{"formula": "ZnGa2GeN4", "sg": "I-42m", "experiment": "ZnGa2GeN4 (alloy, P63mc): band gap = 3.02 eV", "xc": "HSE06", "calculated minimum direct energy gap [eV]": 3.00, "calculated band gap with SOC [eV]": 3.00, "mass per unit volume [g/cm3]": 6.10, "energy relative to the most stable decomposition products [meV per atom]": 9}
{"formula": "hexagonal BaBe₃O₄", "sg": "P6₃22, no. 182", "xc": "r²SCAN", "mass per unit volume [g/cm3]": 4.39, "cohesive energy per atom [eV/atom]": 6.04}
{"formula": "rhombohedral Si₂B₃O₆N", "sg": "R32, no. 155", "xc": "r²SCAN", "mass per unit volume [g/cm3]": 2.46, "energy relative to the most stable decomposition products [meV per atom]": 171, "cohesive energy per atom [eV/atom]": 6.43}
{"formula": "monazite-type lanthanum vanadate", "experiment": "band gap = 3.5 eV (monoclinic monazite, powder)", "xc": "HSE06", "calculated bandgap [eV]": 5.15}
{"formula": "orthorhombic MgNi₂Sc₇ON₇H₂", "sg": "Pmmm, no. 47", "xc": "Meep, on r2SCAN", "extinction ratio of the wire-grid polariser at a wavelength of 193 nm [dB]": 32.4, "optical transmission through the wire-grid polarizer (WGP) at 193 nm [%]": 27}
{"formula": "rhombohedral molybdenum disulfide", "xc": "DD-r2SCANH with spin-orbit coupling", "calculated bandgap [eV]": 1.39}
{"formula": "BaAgP3", "sg": "P212121", "xc": "r²SCAN", "shear modulus μ [GPa]": 27, "Young's modulus (Y) [GPa]": 68}
{"formula": "tetragonal MgBeTe₂", "sg": "P4̄m2, no. 115", "xc": "r2SCAN+rVV10", "formation energy from the elements [eV/atom]": -0.68}
{"formula": "D019 Co3Pt", "sg": "P63/mmc", "case": "(10-10) surface", "xc": "r²SCAN", "workfunction [eV]": 4.96}
{"formula": "orthorhombic CuBe₃BS₅", "sg": "C222₁, no. 20", "xc": "HSE06", "calculated bandgap [eV]": 3.33}
{"formula": "rhombohedral Cu₄Te₃", "sg": "R3̄m, no. 166", "experiment": "Cu4Te3 (rickardite): density = 7.5 g/cm³", "xc": "rev-vdW-DF2", "mass per unit volume [g/cm3]": 6.90, "energy relative to the most stable decomposition products [meV per atom]": 56, "density of states at the Fermi level [per eV per atom]": 0.45}
{"formula": "orthorhombic Ag₃PS₄ (silver thiophosphate)", "sg": "Pmn2₁, no. 31", "case": "(101) facet", "xc": "r2SCAN+rVV10", "specific surface energy [J/m²]": 0.44}